compound, symmetry, case, method, remark, result, measured
GeSiN2O, P21, "B at the Si position, 25% B substitution", PBEsol, -, net spin moment of the cell 1 μB; largest spin moment on one atom 0.190 μB, -
BiSbSe2Te, R3m, "2D sheet, 2 ML", r2SCAN+rVV10, -, ionization energy 5.62 eV, -
SnPtS4, P2/m, -, PBE+D3(BJ), -, theoretical smallest direct gap 1.060 eV, -
SrH2, Fm-3m, "(311) surface, 10.6 Å film", PBE, -, theoretical smallest direct gap 2.227 eV, -
Li2ClF, P4/mmm, "(110) facet, 9.5 Å thin film", PBEsol+D3(BJ), "doubtful: the cells may differ in a second way, such as a distortion that only some of them made, so their differences needn't come from the stated change", ionization energy 7.39 eV, -
ordered Sn0.5Si0.5O2, P21212, "(010) facet, 9.8 Å thin film", r2SCAN, -, theoretical smallest direct gap 2.567 eV, -
BeCo, Pm-3m, -, r2SCAN, -, lattice constant a 2.574 Å, a = 2.606 Å (CsCl type)
TiIrSi2, P21/m, -, PBE, doubtful: it includes the strain energy of another functional's geometry, formation energy -0.60 eV per atom, -
SiSe2 (silicon diselenide), Ibam, "B at the Si position, 12.5% B substitution", PBE+D3(BJ), -, lattice constant a 5.589 Å; lattice constant b 9.708 Å; lattice constant c 5.781 Å; mean distance from the doped site to its 4 nearest neighbours 2.080 Å; change in volume per atom -2.802 %, -
L21 Ni2MnIn, -, "(110) facet, 6.3 Å thin film", PBEsol, -, work function 4.68 eV, -
TaInS2, P-6m2, "(11-20) facet, 6.6 Å thin film", PBE, -, density of states within about 0.2 eV of the Fermi level 0.325 states/eV per atom, -
MoSiC2, P63mc, "As at the C position (next to 3 Mo and 1 Si), 1 of 16 replaced", r2SCAN, -, lattice constant a 3.139 Å; lattice constant c 11.30 Å; mean distance from the doped site to its 4 nearest neighbours 2.459 Å; change in volume per atom 3.590 %, -
ordered In0.5Ga0.5Se, Pmn21, "2D sheet, 1L", HSE06@PBE, -, theoretical smallest direct gap 2.544 eV, -
ordered NaTa0.5Nb0.5O3, R3, -, PBE, -, static dielectric constant 14.1, -
CuPt-type In0.5Ga0.5P, -, "(11-20) facet, 8.1 Å thin film", PBE, -, ionization energy 5.31 eV, -
La2CrAlO6, R-3, "neutral Cr monovacancy, pure-element reservoirs, 40-atom supercell", PBE, -, formation energy 4.98 eV, -
LaFeSi, P4/nmm, "(100) surface, 16.2 Å film", PBEsol, doubtful, work function 3.23 eV, LaFeSi (P4/nmm): work function = 3.2 eV (powder)
MgCd2Te3, P3m1, "Sb substituting for Te (next to 4 Cd), 1 in 12", HSE06, "doubtful: a missing or small moment may come from starting with too little spin, or none", net spin moment of the cell 0.000 μB; largest spin moment on one atom 0.000 μB, -
ordered Mg0.5Zn0.5O, P3m1, "N at the O position (next to 3 Mg and 1 Zn), biaxial ε_∥ = +0.8% on (0001), 16.7% N", revPBE, -, net spin moment of the cell 1 μB; largest spin moment on one atom 0.430 μB, -
BiSbSeTe2, R3m, "2D sheet, 1L", optB88-vdW, -, electron effective mass 0.11 electron masses, -
ordered Ta0.75Nb0.25, Cmmm, -, PBE, -, volume 18.3 Å³ per atom, -
SnGeO4, Cmmm, "V substituting for Ge, 1 in 4", PBEsol, -, lattice constant a 6.472 Å; lattice constant b 6.545 Å; lattice constant c 3.068 Å; mean distance from the doped site to its 6 nearest neighbours 1.945 Å; change in volume per atom 0.486 %, -
δ′-niobium nitride, -, -, WC, -, density of states within about 0.4 eV of the Fermi level 0.220 states/eV per atom, -
Nb2TiMoS8, Pm, -, r2SCAN, doubtful: the cell and its end members may not have kept one structure, energy of mixing from NbTiS4 and NbMoS4 in the Pmn21 structure 12.31 meV/atom, -
wurtzite cadmium sulphide, -, "(11-20) facet, 6.2 Å thin film", PBEsol, -, theoretical smallest direct gap 2.044 eV, bulk CdS (P63mc): band gap = 2.4 eV (295 K)
Ta2Co4AlAg, Cmmm, -, PBE, -, density of states within about 0.4 eV of the Fermi level 0.815 states/eV per atom; spin polarisation near the Fermi level 16.19 %; largest spin moment on one atom 0.293 μB; energy of mixing from TaCo2Ag and TaCo2Al in the P4/mmm structure 10.48 meV/atom, -
MgMnRh4O8, F-43m, -, r2SCAN, doubtful: it includes the strain energy of another functional's geometry, formation energy -1.37 eV per atom, -
cubic BaF2, Fm-3m, "neutral F vacancy, 24-atom cell", PBE, -, mean outward shift of the defect site's first shell of neighbours 0.023 Å; largest shift of a host atom 0.023 Å, -
Cs2Ag2I3Cl3, Fmm2, -, PBE, -, volume 37.7 Å³ per atom, -
AgBiAsI, R3m, -, r2SCAN, "doubtful: the cells may differ in a second way, such as a distortion that only some of them made, so their differences needn't come from the stated change", theoretical band gap 0.34 eV, -
Nb3SnS8, Imm2, "neutral Nb monovacancy (site 2 of 2), supercell size: 24 atoms", r2SCAN, doubtful, density of states within about 0.4 eV of the Fermi level 0.419 states/eV per atom, -
ordered Sn0.5Si0.375Ge0.125O2, Imm2, "neutral O monovacancy (site 6 of 8), pure-element reservoirs, 24-atom supercell", r2SCAN, doubtful: it includes the strain energy of another functional's geometry, formation energy 4.59 eV, -